compound  space group  case  functional  remark  result  experimental value
intermetallic Mo$_4$VRu  P4/mmm, #123  -  SevenNet-0 (machine-learned potential)  -  atomic volume 15.2 Å^3/atom  -
Ba$_2$Ga$_2$Al$_2$Se$_5$S$_3$  P1, #1  -  LDA  doubtful: it includes the strain energy of another functional's geometry  E$_{form}$ -1.26 eV per atom  -
intermetallic Mg$_2$ScAu  F$\bar{4}$3m, #216  -  PBEsol  -  E$_{form}$ -0.44 eV per atom  -
WC-type MoP  -  -  r²SCAN  -  unit-cell parameter a 3.236 Å; unit-cell edge length c 3.181 Å; calculated density 7.304 g/cc; mean nearest-neighbour distance 2.454 Å; average distance between P and its 6 nearest neighbours 2.454 Å  a = 3.226 Å (WC-type hexagonal, single crystal, 300 K, single-crystal X-ray diffraction), density = 7.34 g/cm³
Hg₄SSeTe₂  P3m1  -  Stillinger-Weber (force field)  without LO-TO splitting  maximum zone-center phonon frequency (no LO-TO splitting) 323 cm-1  -
Al$_2$SSe$_2$  Imm2, #44  -  r2SCAN+D3(BJ)  without LO-TO splitting  maximum zone-center phonon frequency (no LO-TO splitting) 497 cm-1  -
RbSc$_2$Br$_7$ (rubidium scandium bromide)  Cmmm, #65  -  r²SCAN  doubtful  direction-averaged hole mass m$_h$ (harmonic mean) 1.558 m_e  -
Cd2In3GaO8  R-3m  -  r2SCAN+D4  -  electron band mass 0.20 m_e  -
intermetallic Cu$_4$Bi  I4/m, #87  -  SOGGA  -  calculated VBM–CBM gap 0.00 eV  -
CdZnSi$_2$Sb$_4$  I$\bar{4}$, #82  -  AM05  -  direction-averaged hole mass m$_h$ (harmonic mean) 0.067 m_e  -
Fr$_2$Ag$_3$Cl$_5$ (francium silver chloride)  C2/m, #12  -  HSE06  -  first-shell ⟨d⟩ at the Ag site 2.825 Å  -
HfSi$_2$O$_6$  Cm, #8  -  r²SCAN  -  atomic volume 9.7 Å^3/atom  -
intermetallic Hf$_2$ZrPt$_3$Zn$_3$  Amm2, #38  -  PET-OMat-S (machine-learned potential)  -  bulk modulus B 149 GPa  -
intermetallic CaLa$_2$Ir  R3m, #160  at 6 GPa  PBEsol  -  density of states N(E) averaged over approximately E$_F$ ± 0.2 eV 1.154 states/eV per atom; avg. Fermi velocity v$_F$ 2.558 10⁵ m/s  -
Ca$_2$HgF$_6$ (calcium mercury fluoride)  Immm, #71  -  r2SCAN+D3(BJ)-ATM  -  E$_{form}$ -3.39 eV per atom  -
SrCa2P2  P-3m1  -  LDA  -  calculated VBM–CBM gap 1.55 eV  -
Cd₄SbAsCl₂  I4̄  -  HSE06  -  lowest zone-centre optic mode frequency (negative when imaginary) 20.13 cm-1  -
Nb$_4$Se$_3$S  P$\bar{6}$m2, #187  -  PBEsol  -  transverse elastic wave velocity in the polycrystal 3.386 km/s; Debye temperature from elastic constants 437.0 K  -
LiZrRhSi (lithium zirconium rhodium silicide)  F$\bar{4}$3m, #216  -  BEEF-vdW  -  lowest zone-centre optic mode frequency (negative when imaginary) 206.0 cm-1  -
Sc$_2$ZrAlC (scandium zirconium aluminum carbide)  P4/mmm, #123  -  HSE12s  -  calculated VBM–CBM gap 0.00 eV  -
intermetallic HfNb$_3$PdIn  P1, #1  -  r²SCAN  -  atomic volume 18.4 Å^3/atom  -
NaAlAsH  P6$_3$mc, #186  -2% uniaxial strain along [11-20]  r²SCAN  -  lowest zone-centre optic mode frequency (negative when imaginary) 59.51 cm-1; average ε$_∞$ 5.716; long-wavelength index of refraction (isotropic average) 2.391  -
V4MnOs5  Amm2  -  PBEsol  -  atomic volume 13.2 Å^3/atom  -
Ga$_3$AlSbP$_3$  Pm, #6  -  MS-PBEl  -  direction-averaged hole mass m$_h$ (harmonic mean) 0.197 m_e  -